DFT results

Crystal & Symmetry & Case & Functional & Remark & Calculated smallest direct gap [eV] & experiment \\
\hline
ZrSSe & - & free-standing 2D crystal, in-plane strain: +2%, biaxial & GLLB-SC & - & 2.368 & - \\
cadmium(II) telluride & - & - & HSE06+D3(BJ) & - & 1.553 & band gap = 1.5 eV (bulk) \\
Cs2AgAlF6 & Fm-3m & - & GW (G0W0@PBE) & - & 6.852 & - \\
Bi2CoAlO6 & R3 & - & DFT-PBEsol & - & 0.792 & - \\
ordered CdS0.5Se0.5 & Cm & strained +3% in shear between [100] and [010] & DFT-PBE & - & 0.683 & - \\
ordered ZnGa0.5Al1.5O4 & Cm & under biaxial strain of -4.5% in the (010) plane & mBJ & - & 4.257 & - \\
ordered HfSn0.5Ge0.5O4 & Immm & P = 7.5 GPa & HSE06@PBE & - & 4.033 & - \\
MoS2 & - & sheet, +0.5% biaxial strain in its plane & DFT-HSE06 & - & 2.245 & - \\
ordered Ti0.5Zr0.5O2 & P-4m2 & fixed HfZrO4 cell & DFT-PBE & - & 2.281 & unstrained Ti0.5Zr0.5O2 (alloy, Pbcn): band gap = 3.65 eV (diffuse reflectance at room temperature) \\
Al2O3 & R3m & - & PW91 & - & 4.029 & Al2O3 (α (sapphire), R-3c): band gap = 8.8 eV \\
caesium hydrogen sulphate & P21/c & under biaxial strain of -1% in the (100) plane & HSE06@PBE & - & 7.225 & - \\
TiOSe & F-43m & on the lattice of ZrOSe & DFT-PBE & doubtful: the gap is so narrow that the bands may be crossed or inverted & 0.429 & - \\
diindium trioxide & P-3m1 & - & HSE06@PBE & - & 2.162 & In2O3 (cubic, Ia-3): band gap = 2.8 eV (direct) \\
ordered KAgSe0.5Te0.5 & P4mm & biaxially strained by +2% in the (001) plane, cell otherwise fixed & DFT-PBE & - & 0.613 & - \\
ordered PbZnSeTe0.5S0.5 & P3m1 & - & r2SCANh & - & 1.951 & - \\
rhombohedral bismuth iron oxide & R3c & biaxially strained by +3% in the (0001) plane, cell otherwise fixed & DFT-PBE & doubtful & 1.086 & - \\